Computed values

Calculations on SrCa2SSe2 (Immm) ((001) in-plane biaxial strain of -2.4%) with DFT (r2SCAN) yield a cell volume per atom of 25.7 Å³ per atom.
With PET-OMAD-S (machine-learned potential), we obtain for TiRh3 (Pm-3m) (+3% uniaxial strain along [001]) a cell volume per atom of 13.8 Å³ per atom. Measurements on unstrained TiRh3 (Pm-3m) find a volume of 13.96 Å³/atom (diffraction).
With DFT (r2SCAN), we obtain for MgHgS2 (R3m) a cell volume per atom of 24.3 Å³ per atom.
Calculations on HfTi2GaB (P4/mmm) with PET-OMat-S (machine-learned potential) yield a cell volume per atom of 16.5 Å³ per atom.
Calculations on NaAu (Cmcm) with vdW-DF-cx yield a cell volume per atom of 20.5 Å³ per atom.
With MS1, we obtain for Cs4AuAgAs2 (C2/m) a cell volume per atom of 38.1 Å³ per atom.
Calculations on HfNbCu (P4/nmm) with MS-PBEl yield a cell volume per atom of 16.9 Å³ per atom.
Calculations on YZnSbO (R-3m) with DFT (PBEsol) yield a cell volume per atom of 19.2 Å³ per atom.
Calculations on Ga4BAs5 (R3m) with r²SCAN+rVV10 yield a cell volume per atom of 20.7 Å³ per atom.
With PET-OMat-S+D3(BJ) (machine-learned potential), we obtain for ferroelectric LiTaO3 (R3c) ((0001) in-plane biaxial strain of +4.5%) a cell volume per atom of 11.2 Å³ per atom. Experiment gives unstrained LiTaO3 (R3c) a volume of 10.57 Å³/atom (293 K, diffraction).
Calculations on Sr2N2Cl (C2/c) ((001) in-plane biaxial strain of -3%) with DFT (r2SCAN) yield a cell volume per atom of 19.1 Å³ per atom.
With vdW-DF3-opt1, we obtain for Ba3La (P-6m2) a cell volume per atom of 48.7 Å³ per atom.
With PET-OMat-S+D3(BJ) (machine-learned potential), we obtain for NaBeP (P4/nmm) a cell volume per atom of 14.9 Å³ per atom.
With PET-OMat-S (machine-learned potential), we obtain for Nb5VMo2 (C2) a cell volume per atom of 17.0 Å³ per atom.
With hybrid DFT (HSE06), we obtain for tetragonal Cu3AsS4 (ε_[100] = +1%, uniaxial) a cell volume per atom of 18.5 Å³ per atom. Experiment gives unstrained Cu3AsS4 (Pmn21) a volume of 18.46 Å³/atom (diffraction).
With PET-MAD-S 1.6 (machine-learned potential), we obtain for Cd2ZnTe3 (P3m1) a cell volume per atom of 32.9 Å³ per atom.
Calculations on PtNiCu2 (P4/mmm) with vdW-DF2 yield a cell volume per atom of 13.9 Å³ per atom.
With hybrid DFT (HSE06), we obtain for HgZn3S4 (Cm) (at p = 0.5 GPa) a cell volume per atom of 21.2 Å³ per atom.
With DFT (r2SCAN), we obtain for hexagonal BaBr2 (P-62m) (ε_[1-100] = +3%, uniaxial) a cell volume per atom of 34.6 Å³ per atom. When unstrained BaBr2 (Pnma) is measured, the volume is 33.90 Å³/atom (diffraction).
With r²SCAN-L, we obtain for Ga5P2As3 (I-4m2) a cell volume per atom of 21.9 Å³ per atom.
With DFT (r2SCAN), we obtain for FeAu3 (I4/mmm) a cell volume per atom of 16.5 Å³ per atom.
With PBEsol+D3(BJ)-ATM+SOC, we obtain for BeGaAlTe4 (I-4) a cell volume per atom of 26.9 Å³ per atom.
With DFT (LDA), we obtain for Al2RuCu (Fm-3m) a cell volume per atom of 12.8 Å³ per atom.
With HISS, we obtain for Ti2AlN MAX phase (ε_[1-100] = +1%, uniaxial) a cell volume per atom of 12.8 Å³ per atom.
Calculations on HfTaSi (Ima2) with DFT (PBEsol) yield a cell volume per atom of 16.9 Å³ per atom.
With DFT (r2SCAN), we obtain for Ti4PtAg (P4/mmm) a cell volume per atom of 16.6 Å³ per atom.
With CHGNet 0.3.0 (machine-learned potential), we obtain for In (I4/mmm) a cell volume per atom of 27.8 Å³ per atom. When it is measured, the volume is 25.49 Å³/atom (diffraction).
With DFT (LDA), we obtain for L12 HfPt3 (Pm-3m) ((001) in-plane biaxial strain of -2.25%) a cell volume per atom of 15.2 Å³ per atom. Measurements on unstrained HfPt3 (P63/mmc) find a volume of 15.83 Å³/atom (diffraction).
With hybrid DFT (HSE06), we obtain for TiAs (P-6m2) a cell volume per atom of 17.3 Å³ per atom.
With PET-OMAD-S+D3(BJ) (machine-learned potential), we obtain for ZrSSe (P2_1/m) ((100) in-plane biaxial strain of -1.5%) a cell volume per atom of 21.2 Å³ per atom.
Calculations on wolframite-type MgWO4 (P2/c) (+0.8% biaxial strain in the (001) plane) with PET-OMAD-S (machine-learned potential) yield a cell volume per atom of 11.1 Å³ per atom. As measured, unstrained MgWO4 (P2/c) has a volume of 10.98 Å³/atom (diffraction).
With DFT (PBEsol), we obtain for La3Al2 (Immm) a cell volume per atom of 27.8 Å³ per atom.